Calculated properties

ScTa₈ (I4/mmm, No. 139)
functional: PBEsol
average volume per atom: 18.1 Å³/atom

Sn₃TeSe₃ (P2₁/m, No. 11)
functional: PBEsol
average volume per atom: 29.2 Å³/atom

Ge₃Sn₂C₃ (Fmm2, No. 42)
functional: PBEsol
average volume per atom: 16.3 Å³/atom

HfZrAl (P6₃/mmc, No. 194)
functional: rev-vdW-DF2
average volume per atom: 20.2 Å³/atom

Hf₆InGaN (F4̄3m, No. 216)
functional: r²SCAN
average volume per atom: 18.8 Å³/atom

Al₅P₂Sb₃ (I4̄m2, No. 119)
functional: r²SCAN
average volume per atom: 25.6 Å³/atom

Sr₃Al₂As₄ (C2/m, No. 12)
functional: PET-OMat-S (machine-learned potential)
average volume per atom: 27.4 Å³/atom

Ta7Mo (R-3m)
functional: PBEsol
average volume per atom: 17.3 Å³/atom

HfZr₅In₄ (P4/mmm, No. 123)
functional: PET-OMat-S (machine-learned potential)
average volume per atom: 22.5 Å³/atom

Ag2HgGeSe2Te2 (Fmm2)
functional: PET-OMAD-S (machine-learned potential)
average volume per atom: 28.6 Å³/atom

Pt₃Ni₅ (P4/mmm, No. 123)
functional: r²SCAN
average volume per atom: 12.5 Å³/atom

Fe₅Ir (P4/mmm, No. 123)
functional: PET-OMat-S (machine-learned potential)
average volume per atom: 12.2 Å³/atom

La₅Ag₄ (C2/m, No. 12)
functional: r²SCAN
average volume per atom: 30.1 Å³/atom

Rb₂AsOF₅ (I4mm, No. 107)
functional: SevenNet-l3i5 (machine-learned potential)
average volume per atom: 19.0 Å³/atom

KRb₃Te₂Br₈I₄ (Pm, No. 6)
functional: HSE06
average volume per atom: 40.6 Å³/atom

Co₃Se₄ (C2/m, No. 12)
functional: PBEsol
average volume per atom: 15.3 Å³/atom
observed: volume 16.29 Å³/atom (diffraction)

Nb2Mn2Ni2AlGa (P-4m2)
functional: LDA
average volume per atom: 12.6 Å³/atom

Sc₂InN₃ (I4/mmm, No. 139)
functional: PET-OMat-S+D3(BJ) (machine-learned potential)
average volume per atom: 11.7 Å³/atom

PdTl₂Cl₆ (Fm3̄m, No. 225)
functional: PET-MAD-S 1.6 (machine-learned potential)
average volume per atom: 26.0 Å³/atom

WGa₂SbO₈ (Cmmm, No. 65)
functional: r²SCAN
remark: doubtful: the cells may be in different spin or electronic states, so their differences needn't come from the stated change
average volume per atom: 10.8 Å³/atom

PtPd₈ (I4/mmm, No. 139)
functional: PET-OMAD-S (machine-learned potential)
average volume per atom: 14.6 Å³/atom

NiPd₂Cd₄ (I4/mmm, No. 139)
functional: PET-OMat-S (machine-learned potential)
average volume per atom: 17.6 Å³/atom

Sc₄AlSeS₂ (P2/m, No. 10)
functional: PET-OMAD-S (machine-learned potential)
average volume per atom: 18.7 Å³/atom

V₆Mo (P1̄, No. 2)
functional: PET-OMat-S (machine-learned potential)
average volume per atom: 13.8 Å³/atom

PdAl₂ (Fm3̄m, No. 225)
functional: r²SCAN
average volume per atom: 17.1 Å³/atom

Ba2Au5Ga (I4mm)
functional: MACE-MPA-0 (machine-learned potential)
average volume per atom: 28.3 Å³/atom

Ca2BeN2 (I4/mmm)
functional: PET-MAD-S 1.6 (machine-learned potential)
average volume per atom: 14.5 Å³/atom

CaAgBi (Pnma, No. 62)
functional: r²SCAN+D3(BJ)-ATM
average volume per atom: 26.1 Å³/atom

RuIr₄Co₃ (P4/mmm, No. 123)
functional: r²SCAN
average volume per atom: 13.0 Å³/atom

Nb₄AlC₂P (P6̄m2, No. 187)
functional: PBEsol
average volume per atom: 13.9 Å³/atom

FeAuSb₄ (P2₁/c, No. 14)
functional: PBEsol
average volume per atom: 22.0 Å³/atom

Ru₂Ir₃Zn (P4/mmm, No. 123)
functional: PET-OMat-S (machine-learned potential)
average volume per atom: 14.2 Å³/atom